Calculated properties

| compound | space group | case | theory | remark | computed band gap [eV] | observed |
|---|---|---|---|---|---|---|
| cubic perovskite SrTiO3 | - | - | PBE0 | - | 4.06 | band gap 3.25 eV (cubic perovskite) |
| Hf3WTi2N6 | C2/m | - | optB88-vdW | - | 0.00 | - |
| PtNiSi | F-43m | at 10 GPa | WC | - | 0.00 | PtNiSi (P-62m) at ambient pressure: band gap 0 eV (metallic, no gap) |
| SnTi3Se8 | P-4 | on the lattice of SnGe3Se8 | DFT-PBEsol | - | 0.90 | - |
| HfSSe | P3m1 | - | PBE0@PBE | - | 2.00 | - |
| tetragonal Zn2LaTaN4 | I-4m2 | pressure: 6 GPa | TPSS | - | 0.00 | - |
| Hf3ZrO8 | P-4m2 | +1.5% biaxial strain in the (100) plane, other dimensions held | PBE0@PBE | - | 7.08 | - |
| BaSrTi2O6 | P4/mmm | +1% uniaxial strain along [001], other dimensions held | PBE0 | - | 3.96 | Ba0.5Sr0.5TiO3 (alloy, Pm-3m): optical gap 3.2 eV (film, spin-coated at 8000 rpm on Si(100), annealed 850 C, reflectance Tauc plot) |
| tetragonal Sr2HfZrO6 | P4/mmm | pressure: 6 GPa | DFT-r2SCAN | - | 4.17 | - |
| tetragonal BAlN2 | P-4m2 | - | HSE06@PBE | - | 4.45 | - |
| tetragonal WTeO6 | P4mm | - | DFT-PBEsol | doubtful | 0.46 | - |
| trigonal TiSiC2 | P3m1 | biaxially strained by +1.5% in the (0001) plane, cell otherwise fixed | r²SCAN+rVV10 | - | 1.25 | - |